At the rev-vdW-DF2 level, Pt2ZrSe6 in C2/m, no. 12 ((001) plane strained biaxially by -2.4%) (remark: doubtful) shows an average electron effective mass of 0.38 m_0.
According to MACE-MPA-0 (machine-learned potential), Cu2Ag3Ir2 in C2/m, no. 12 has a Hill shear modulus of 38.60 GPa, a VRH-averaged elastic modulus E of 105.2 GPa, a νH of 0.362, a longitudinal sound speed in the polycrystalline material of 3.716 km s⁻¹, a S-wave velocity of the polycrystalline material of 1.727 km s⁻¹ and a Debye temperature from elastic constants of 233.2 K.
According to WC, W3Ti2O12 in Pbcn, no. 60 has an electronic DOS in a window of about ±0.4 eV centered on the Fermi energy of 0.405 states/eV per atom, a spin polarization near the Fermi level of 40.50 % and a largest on-site spin moment of 0.482 μB.
According to HSE06, Na2O in Fd-3m (-2% biaxial strain in the (111) plane) has a volume of 40.0 Å³ per atom. In experiments on unstrained Na2O (Fm-3m), the volume is 14.25 Å³/atom (diffraction).
According to PBEsol, HgCd4Te5 in Cm (on the lattice of HgZn4Te5) has an average electron effective mass of 0.05 m_0.
At the r²SCAN level, Fe4WTa in P-3m1, no. 164 shows an E_f of 0.03 eV/atom.
At the r²SCAN level, Zr2Hf2CN3 in P3m1, no. 156 (at a pressure of 3 GPa) shows a dilatation ΔV/V of -1.131 %.
At the MS0 level, ZrN in P-62m shows an electronic DOS in a window of about ±0.2 eV centered on the Fermi energy of 0.654 states/eV per atom.
At the r2SCAN+rVV10 level, Y3As2 in R-3m, no. 166 shows an electronic DOS in a window of about ±0.2 eV centered on the Fermi energy of 0.759 states/eV per atom.
According to r²SCAN, Al3B4N6As in R3m, no. 160 ((0001) plane strained biaxially by +1.6%) has an a of 2.976 Å, a unit-cell edge length c of 50.51 Å, a crystallographic density Dx of 3.642 g/cc, an average nearest-neighbor distance ⟨dNN⟩ of 1.665 Å, a shortest As–neighbor distance in the first coordination shell of 1.952 Å and an out-of-plane strain normal to (0001) of -0.443 %.
According to optPBE-vdW, SnTa2Te3S3 in Cm, no. 8 has an E_f of -0.59 eV/atom.
At the MACE-MPA-0 (machine-learned potential) level, Ir4Mg2SrSi4 in I-42m, no. 121 shows a volume of 18.3 Å³ per atom.
At the PET-OMat-S (machine-learned potential) level, TlHBr2 in I4/mcm, no. 140 (strained +1.5% in shear between [110] and [001]) shows an E_strained − E_unstrained of 0.100 meV per atom and a tangential stress of 0.072 GPa.
At the PBEsol level, V2FeNi3 in P4/mmm shows an electronic DOS in a window of about ±0.2 eV centered on the Fermi energy of 0.847 states/eV per atom, a spin polarization near the Fermi level of -2.11 % and a largest on-site spin moment of 2.427 μB.
According to r²SCAN, Tl2PtF6 in P-3m1, no. 164 (remark: doubtful) has a hole effective mass mh* harmonically averaged over directions of 2.267 m_0.
According to optB86b-vdW, Ni5Co in P4/mmm, no. 123 (+1.5% biaxial strain parallel to (001), zero out-of-plane strain) has an electronic DOS in a window of about ±0.2 eV centered on the Fermi energy of 1.438 states/eV per atom, a spin polarization near the Fermi level of -76.49 % and a largest on-site spin moment of 1.681 μB.
At the r²SCAN level, Sc2N3 in P-3m1, no. 164 shows an E_f of -0.64 eV/atom.
According to r²SCAN, GaPd2Ba in R-3m, no. 166 ((0001) plane strained biaxially by -1.5%) has a volume of 23.3 Å³ per atom.
According to HSE06, fluorite-type PtSn2 in Fm-3m (-1.5% biaxial strain in the (111) plane) has an electronic DOS in a window of about ±0.2 eV centered on the Fermi energy of 0.276 states/eV per atom, an average vF of 10.18 10⁵ m/s, an E_strained − E_unstrained of 4.450 meV per atom and an average in-plane stress (tensile positive) of -2.032 GPa.
According to TM, platinum dibismuthide in C2/m, no. 12 has a volume of 25.2 Å³ per atom. Measurements on PtBi2 (Pa-3) find a volume of 25.09 Å³/atom (diffraction).
According to BEEF-vdW, RuCaAs in P4/nmm, no. 129 has an E_f of -0.63 eV/atom.
According to r2SCAN+SOC, GaRhZr in P-6m2, no. 187 has an E_f of -0.80 eV/atom.
According to HSE06, In2LaNaI6 in R3, no. 146 has a volume of 46.4 Å³ per atom.
At the PET-MAD-S 1.6 (machine-learned potential) level, Li2Ba2SbBi in P-6m2, no. 187 shows a K0 of 28 GPa.